Computed values

Within PBE, L1₂-ordered AgPd₃ is found to have an average volume per atom of 16 A^3/atom. Within MACE-MPA-0 (machine-learned potential), rhombohedral GeTe is found to have an average volume per atom of 29 A^3/atom. Experiment gives GeTe (Fm-3m) a volume of 27.27 Å³/atom (diffraction). InAl2N3 (I-4m2) (-4.5% biaxial strain in the (001) plane) was studied in PET-OMat-S (machine-learned potential), where its average volume per atom equals 12 A^3/atom. Within AM05, Rh₂AlZn (P4/mmm, tetragonal) is found to have an average volume per atom of 13 A^3/atom. In3Sb2As (P3m1) was studied in PBEsol, where its average volume per atom equals 32 A^3/atom. Within PBE, ferroelectric LiNbO3 (R3c) (at 8 GPa) is found to have an average volume per atom of 10 A^3/atom. As measured, LiNbO3 (R3c) at ambient pressure has a volume of 10.63 Å³/atom (293 K, diffraction). hcp Zn was studied in revPBE+D3(BJ), where its average volume per atom equals 14 A^3/atom. When it is measured, the volume is 15.21 Å³/atom (diffraction). Within LDA, Al₂PAs (R3̄m, rhombohedral) is found to have an average volume per atom of 17 A^3/atom.